Simulation summary

Calculations on InMo3Te3 [#176] with PBE yield an energy of formation of -0.25 eV/atom.
With PBE, we obtain for NaLiV2O6 [C2/c] a volume of 14.3 Å³/atom. In the lab, NaLiV2O6 (C2/c) shows a volume of 13.27 Å³/atom (diffraction).
With MACE-MPA-0 (machine-learned potential), we obtain for ZnCuO2 [#156] a volume of 12.1 Å³/atom.
Calculations on a (100) slab of GaInP2 [#31] (film thickness 6.1 Å) with LDA yield an electron affinity of 4.55 eV.
Calculations on a (111) slab of Nb (film thickness 6.7 Å) with rev-vdW-DF2 yield a density of states within about 0.2 eV of the Fermi level of 1.043 states/eV per atom.
Calculations on an isolated sheet of ZrS2 [#164] (layer count 5) with PBE+D3(BJ) yield a mean distance to the nearest neighbour of 2.558 Å, a height between the outermost atoms of 25.81 Å and a mean spacing of the layers of 5.722 Å.
Calculations on InBP2 [P3m1] with MACE-MPA-0 (machine-learned potential) yield an elastic constant C44 of 21.79 GPa, a Poisson's ratio (Hill average) of 0.350, a Vickers hardness (empirical estimate) of 3.540 GPa, a longitudinal speed of sound in a polycrystal of 4.886 km/s, a transverse speed of sound in a polycrystal of 2.347 km/s and an elastic Debye temperature of 298.1 K.
Calculations on rock-salt InAs [#225] with WC (remark: doubtful: it includes the strain energy of another functional's geometry) yield an energy of formation of -0.07 eV/atom. Experiment gives InAs (F-43m) a formation enthalpy of -58.6 kJ/mol (298 K).